First-principles data

Q: What does PBE+U give for wulfenite (lead molybdate) (space group #88) (remark: the highest of several in any direction)?
A: The longitudinal-optical (LO) phonon frequency at the Brillouin zone center is 864 cm^-1.

Q: What does GGA-PBE give for CdSc2S4 (space group #227)?
A: The computed direct band gap is 0.96 eV.
In the lab, it shows a band gap of 2.3 eV (spinel).

Q: What does optB86b-vdW give for kesterite-type copper zinc germanium sulfide?
A: The atomic volume is 19 Å3/atom.

Task: estimate the evGW0 result for claudetite (As2O3) (space group P21/c) (on the r2SCAN+rVV10 structure).
Answer: computed energy gap 6.2 eV
Experiment gives As2O3 (P21/c) a band gap of 4.0 eV (monoclinic).

Q: What does optB86b-vdW give for Cs2CdSn3Se8 (space group P212121)?
A: The formation energy per atom is -0.7 eV atom⁻¹.

Q: What does r2SCANh give for KTP-type thallium titanyl phosphate?
A: The static dielectric constant is 23.

Q: What does B3LYP give for calcite-type iron borate (remark: without LO-TO splitting)?
A: The highest phonon wavenumber at q = 0 (without LO–TO splitting) is 1214 cm^-1.

Task: estimate the revPBE+D3 result for sodium ditungstate (space group #64) (remark: D3 may have made this false).
Answer: a-axis lattice constant 7.267 angstrom, unit-cell edge length b 12.047 angstrom and c-axis length 14.789 angstrom
Measurements on Na2W2O7 (Cmce) find a = 7.216, b = 11.899, c = 14.716 Å (diffraction, on the paper's own axes).